Formula	Space group	Case	Theory	V/N [Å3/atom]	experimental value
Ti3HfO8	C222	+1.5% uniaxial deformation along [100]	PBEsol	12	-
ZnSnO2	P4mm	-	rev-vdW-DF2	17	-
PbBaSO6	F-43m	-	r2SCAN	15	-
In3PAs2	C2	56% unlike-species pairs, C2 ordering	PET-OMAD-S+D3(BJ) (machine-learned potential)	26	-
LaNi2Sn2	I4/mmm	-	PBE	21	-
ScInAlN3	P3m1	P3m1 order with 17% unlike pairs	r2SCAN	11	-
InSc4N5	R-3m	(0001) biaxial strain, ε = +1.6%	PBE	12	-
YbMn2SbBi	P3m1	+0.8% uniaxial deformation along [0001]	MACE-MPA-0 (machine-learned potential)	26	-
NiCo3Si8	C2/m	(100) biaxial strain, ε = +2.4%	PBE	13	-
calcite-type AlBO3	R-3c	(0001) biaxial strain, ε = -1.5%	PET-OMat-S (machine-learned potential)	8	unstrained AlBO3 (R-3c): volume = 7.91 Å³/atom (diffraction)
TiZr6N7	R-3m	(0001) biaxial strain, ε = +0.5%	PET-OMat-S (machine-learned potential)	12	-
BiLi6NaO6	R-3m	-	MACE-MPA-0 (machine-learned potential)	11	-
Al2Hf4CN	P-3m1	(0001) biaxial strain, ε = +0.5%	PET-MAD-S 1.6 (machine-learned potential)	16	-
CoMg2	P-3m1	-	PBEsol	17	-
Co2GeSi	P21	(001) biaxial strain, ε = +3%	PBEsol	12	-
Zr2PbCGe2	I-4m2	-	PBEsol	22	-
Mo3Mn3Pt2	P-6m2	-	MACE-MPA-0 (machine-learned potential)	15	-
Ni3MnO4	P2/m	(001) biaxial strain, ε = +2%	rigid-ion Morse (force field)	10	-
FeCo7	Fmmm	-3% biaxial strain in the (010) plane	MACE-MPA-0 (machine-learned potential)	11	-
GaInSc2O6	R3	12% unlike-species pairs, R3 ordering	MACE-MPA-0 (machine-learned potential)	12	-
PtTiSe2Te2	P-3m1	at p = 4 GPa	rev-vdW-DF2	22	-
cubic In2Ge2O7	-	+1.2% uniaxial deformation along [111]	PBE	11	unstrained In2Ge2O7 (C2/m): volume = 12.54 Å³/atom (diffraction)
HgZnSSe	P3m1	-0.8% biaxial strain in the (0001) plane	PBEsol	24	-
Si3C2Ge	P63mc	-	TPSS	13	-